Simulation summary

Task: estimate the GGA-PBEsol result for Al2TaNbO8 (Cm).
Answer: shortest distance from O to its first shell of neighbours 1.778 Å and longest distance from O to its first shell of neighbours 2.000 Å

Task: estimate the GGA-PBEsol result for Li2Sb2O3Te3 (R3, no. 146) (-2% uniaxial strain along [0001]).
Answer: volume 20.4 Å³ per atom

Task: estimate the PET-OMAD-S (machine-learned potential) result for Sn2CGe (P3m1, no. 156).
Answer: shear modulus (Hill average) 31.42 GPa, Young's modulus (Hill average) 82.40 GPa, elastic constant C11 103.4 GPa, elastic constant C12 49.97 GPa, elastic constant C13 51.80 GPa and elastic constant C33 150.2 GPa

Q: What does GGA-PBEsol give for Ni2GeSi (P21/m) (-2% biaxial strain in the (001) plane)?
A: The volume is 12.2 Å³ per atom.

Task: estimate the SevenNet-0 (machine-learned potential) result for YVCoAu (Amm2, no. 38).
Answer: volume 19.1 Å³ per atom

Q: What does r2SCAN+rVV10 give for La2TiRuO6 (P4/mmm)?
A: The density of states within about 0.2 eV of the Fermi level is 0.222 states/eV per atom.

Q: What does r²SCAN give for Rb3Y2P3 (R-3m, no. 166)?
A: The density of states within about 0.2 eV of the Fermi level is 0.374 states/eV per atom.

Q: What does GGA-PBE give for ordered CdS0.75Se0.25 (P3m1, no. 156) (-1% biaxial strain in the (0001) plane) (remark: without LO-TO splitting)?
A: The highest zone-center phonon is 282 cm⁻¹.

Task: estimate the GGA-PBE result for In3BSb4 (Pm, no. 6).
Answer: formation energy 0.16 eV per atom

Task: estimate the GW (G₀W₀@PBE) result for Mg3SSe2 (P3m1, no. 156) (-0.5% uniaxial strain along [11-20]).
Answer: calculated smallest direct gap 3.875 eV

Q: What does GGA-PBEsol give for bismuth chromite (P4mm, no. 99) (at 6 GPa)?
A: The largest spin moment on one atom is 2.649 μB.
Experimentally, BiCrO3 (monoclinic distorted perovskite, C2/c) at ambient pressure has an ordered moment of 2.55 μB (powder, for Cr, neutron diffraction).

Q: What does PBE+D3(BJ) give for tin disulfide (Imma, no. 74)?
A: The density is 4.359 g/cm³, the mean distance to the nearest neighbour is 2.522 Å, the lattice constant a is 7.602 Å, the lattice constant b is 8.515 Å, the lattice constant c is 8.608 Å and the shortest distance from Sn to another atom is 2.511 Å.
In experiments on SnS2 (α), the density is 4.5 g/cm³.

Q: What does RPBE give for Mn3Ge (Pm-3m, no. 221)?
A: The volume is 12.8 Å³ per atom.

Task: estimate the GGA-PBEsol result for RhCoAs (Pnma) (+1.2% uniaxial strain along [010]).
Answer: density of states within about 0.4 eV of the Fermi level 0.858 states/eV per atom, spin polarisation near the Fermi level -20.54 % and largest spin moment on one atom 0.342 μB

Q: What does GGA-PBE give for BiAlO3 (R32, no. 155)?
A: The density is 7.517 g/cm³, the mean distance to the nearest neighbour is 2.038 Å, the lattice constant a is 5.530 Å, the lattice constant c is 14.21 Å and the mean distance from the Bi site to its 6 nearest neighbours is 2.423 Å.
Measurements on BiAlO3 (perovskite, R3c) find a density of 8.201 g/cm³ (from unit-cell volume).

Task: estimate the GGA-PBE result for lonsdaleite germanium (-3% biaxial strain in the (0001) plane).
Answer: strain normal to the (0001) plane 0.952 %

Q: What does LDA give for a sheet of In5GaSe6 (+4.8% biaxial strain in its plane)?
A: The calculated smallest direct gap is 0.944 eV.

Task: estimate the LDA result for magnesium metasilicate (Pbcn, no. 60) (-1.5% biaxial strain in the (010) plane).
Answer: longest distance from Mg to its first shell of neighbours 2.256 Å and strain normal to the (010) plane 1.520 %

Task: estimate the GGA-PBEsol result for ordered In0.75Ga0.25P (Amm2, no. 38).
Answer: density 4.649 g/cm³, mean distance to the nearest neighbour 2.453 Å, lattice constant a 4.078 Å, lattice constant b 8.162 Å, lattice constant c 11.55 Å and mean distance from the P site to its 4 nearest neighbours 2.500 Å

Q: What does HSE give for Ga2AlN3 (P3m1, no. 156) (P3m1 order with 33% unlike pairs) (remark: doubtful: it includes the strain energy of another functional's geometry)?
A: The energy relative to the P3m1 order with 17% unlike pairs is 0.690 meV/atom.

Q: What does GGA-PBEsol give for ZrPtGe (F-43m, no. 216) (at 6 GPa)?
A: The lowest optical phonon at the zone centre (negative if imaginary) is 189.6 cm⁻¹ and the mean electronic relative permittivity is 16.73.

Task: estimate the GGA-PBEsol result for ordered GaTe0.5S0.5 (Fmmm, no. 69) (at 4 GPa).
Answer: volume 21.2 Å³ per atom

Task: estimate the HSE result for ordered AlTe0.5Se0.5 (R3m, no. 160).
Answer: calculated band gap 1.60 eV

Q: What does PET-OMat-S (machine-learned potential) give for Ag4CuNiSn2 (P-4m2, no. 115)?
A: The shear modulus (Hill average) is 17.49 GPa, the Young's modulus (Hill average) is 49.13 GPa, the elastic constant C11 is 119.9 GPa, the elastic constant C12 is 57.68 GPa, the elastic constant C13 is 82.84 GPa and the elastic constant C33 is 88.00 GPa.

Task: estimate the r²SCAN result for Hf2ZrNbO8 (P-4m2, no. 115) (-1.5% uniaxial strain along [110]).
Answer: mean transverse strain 0.385 %

Task: estimate the rSCAN result for HfZr2TiSe8 (Pmm2) (remark: doubtful: it includes the strain energy of another functional's geometry).
Answer: formation energy -1.08 eV per atom

Task: estimate the r²SCAN result for KSrCO3F (P-6m2) (+4.5% uniaxial strain along [0001]) (remark: without LO-TO splitting).
Answer: highest zone-center phonon 1443 cm⁻¹

Task: estimate the GGA-PBE result for ordered Sr0.5Ca0.5CdO2 (P4/mmm, no. 123).
Answer: volume 15.7 Å³ per atom

Task: estimate the MACE-MPA-0 (machine-learned potential) result for ordered Ta0.5Nb0.5WTe4 (P-6m2, no. 187) (remark: doubtful: it includes the strain energy of another functional's geometry).
Answer: formation energy -0.26 eV per atom

Q: What does GGA-PBEsol give for Pb2ZrSnO6 (Amm2)?
A: The hole mass (harmonic mean over directions) is 0.635 m_e.

Q: What does PBE+D3(BJ) give for KPb2PCl2 (P-6m2, no. 187)?
A: The formation energy is -1.08 eV per atom.

Task: estimate the GGA-PBEsol result for ScGaN2 (Imma).
Answer: density 5.699 g/cm³, mean distance to the nearest neighbour 2.148 Å, lattice constant a 6.218 Å, lattice constant b 8.685 Å and lattice constant c 6.159 Å